Within r2SCAN+rVV10, GeSb<sub>2</sub>Te<sub>4</sub> (GST124) (Cmmm) (ISPIN = 1) is found to have a V/N of 31.8 Å³ per atom.
SbTe<sub>2</sub> (11-22) (P-3m1) was studied in r2SCAN+rVV10 (remark: perhaps lowered by a distortion), where its E<sub>surf</sub> equals 0.27 J m⁻².
Within Boltzmann equation in the hybrid HSE06, RuIr<sub>2</sub>ZnGa<sub>2</sub>Ge<sub>2</sub> (Pnna) is found to have a coherence fraction κ<sub>C</sub>/κ<sub>L</sub> at room temperature (HSE06, BTE) of 20.59 %, a mode-averaged phonon linewidth normalized by frequency at room temperature with the HSE06 hybrid functional of 2.5 % and an orientation-averaged phonon thermal conductivity at room temperature calculated with the HSE06 hybrid functional of 1.95 W/(m·K).
BiCd<sub>2</sub>SbI<sub>4</sub> (P2/m) (temperature: 300) was studied in derived from AMSET without the carriers' screening of phonons (r2SCAN's bands fitted to HSE06's, with spin-orbit coupling), and from the phonons' Boltzmann equation (r2SCAN+rVV10), where its peak n-type ZT at 600 K with the lattice thermal conductivity scaled from 300 K equals 0.7.
VO<sub>2</sub> (vanadium dioxide) (P2<sub>1</sub>/c) was studied in r2SCAN meta-GGA, where its theoretical density equals 4.18 g/cm³, its energy above the lowest-energy combination of other phases equals 31 meV atom⁻¹ and its atomization energy per atom equals 6.06 eV per atom. As measured, it has a density of 4.65 g/cm³ (monoclinic, X-ray density) and a cohesive energy of 5.96 eV per atom (heats of formation).
Within r2SCAN+rVV10, ZnGa<sub>2</sub>GeP<sub>4</sub> (I-42m) (temperature: 300) is found to have a κ<sub>L</sub>,c(300 K) from DFT (r2SCAN) + phonon BTE of 59.73 W/(m·K).
Within HSE06 hybrid DFT, Li<sub>2</sub>O (lithia) (Fm-3m) is found to have a calculated energy band gap of 6.65 eV. Experiment gives it a band gap of 8.0 eV.
Within r2SCAN meta-GGA, intermetallic Lu<sub>4</sub>ScRu<sub>3</sub> (P4/mmm) is found to have a lowest optical phonon frequency of 41 cm⁻¹, a highest zone-centre vibrational wavenumber excluding the longitudinal-optical (LO) shift of 166 cm⁻¹ and a frequency of Sc vibrating in phase with its periodic images of 112 cm⁻¹.
MnTe (P4/nmm) was studied in HSE06 hybrid DFT, where its calculated energy band gap equals 2.12 eV. Measurements on MnTe (NiAs type, P63/mmc) find an optical gap of 1.3 eV (approximate value).
Within r2SCAN meta-GGA, intermetallic Re<sub>6</sub>RuOs (Pmm2) is found to have a TDDFT absorption depth at 30.4 nm of 33.0 nm, a TDDFT absorption depth at 58.4 nm of 3.9 nm, a reflectivity at 30.4 nm (TDDFT) of 0.39 % and a reflectivity at 58.4 nm (TDDFT) of 47.7 %.
The (40-41) facet of tantalum tungsten nitride Ta<sub>3</sub>WN<sub>4</sub> (P-6m2) was studied in r2SCAN meta-GGA, where its E<sub>surf</sub> equals 2.59 J m⁻².
Within r2SCAN meta-GGA, the mercury cadmium sulfide Hg<sub>2</sub>CdS<sub>3</sub> (C2) is found to have a V/N of 24.4 Å³ per atom.
intermetallic W<sub>4</sub>IrAl<sub>2</sub> (I4/mmm) was studied in SCAN, where its magnetic moment equals 0.00 μ_B/atom.
Within HSE06 hybrid DFT, the beryllium cobalt sulfide Be<sub>3</sub>CoS<sub>4</sub> (I-42m) is found to have a calculated energy band gap of 3.13 eV.
the barium iron platinum antimonide BaFe<sub>3</sub>PtSb<sub>12</sub> (R-3) (temperature: 300, grain: 50, mass of: Ba, mass: 39.0) was studied in Boltzmann equation in PET-MAD, on a structure that the potential relaxed and DFT didn't, with Ba's mass set to 39, where its off-diagonal share of the phonon thermal conductivity at room temperature (BTE, machine-learned force field, mass of one atomic species changed) equals 2.14 %, its Γ<sub>4ph</sub>/Γ<sub>total</sub> of heat-carrying modes (300 K, MLIP-based BTE, modified mass for one element) equals 4.1 %, its phonon mean free path at 50% cumulative lattice thermal conductivity at room temperature (BTE, machine-learning potential, one element's mass changed) equals 98.1 nm, its a-axis lattice thermal conductivity at room temperature (BTE, machine-learned potential, atomic mass of one element modified) equals 7.76 W/(m·K), its lattice thermal conductivity along the b axis at room temperature from the Boltzmann transport equation using a machine-learning potential with the atomic mass of one element changed equals 7.76 W/(m·K) and its lattice thermal conductivity along the c axis at room temperature (BTE, machine-learning potential) with the atomic mass of one element changed equals 8.77 W/(m·K).
rock-salt magnesium sulphide (temperature: 300, mass of: Mg, mass: 4.0) was studied in Boltzmann equation in the hybrid HSE06, with Mg's mass set to 4, where its wave-like tunneling fraction of κ<sub>L</sub> at room temperature from the HSE06 Boltzmann transport equation with one element's atomic mass altered equals 0.50 %, its Γ<sub>4ph</sub>/Γ<sub>total</sub> of heat-carrying modes (300 K, BTE, HSE06, modified mass for one element) equals 18.5 %, its phonon mean free path at 50% cumulative lattice thermal conductivity at room temperature (BTE, HSE06, one element's mass changed) equals 139.5 nm, its a-axis lattice thermal conductivity at room temperature (BTE, HSE06, atomic mass of one element modified) equals 33.61 W/(m·K), its BTE-calculated LTC along the b axis at room temperature using the HSE06 hybrid functional with one element assigned a different mass equals 33.61 W/(m·K) and its lattice thermal conductivity along the c axis at room temperature (BTE, HSE06) with the atomic mass of one element altered equals 33.61 W/(m·K).